HSE06 gives Na₂Cd₃SnO₆ (P3₁12) a volume of 12.7 Å³/atom.

r²SCAN+rVV10 gives RhTe2 (Pnnm) a volume of 23.8 Å³/atom. Measurements on RhTe2 (Pa-3) find a volume of 22.27 Å³/atom (diffraction).

r2SCAN predicts that ScMgTiB₆ (P6mm) has a volume of 9.4 Å³/atom.

r²SCANh gives TiGeO₃ (R3̄) a volume of 14.6 Å³/atom.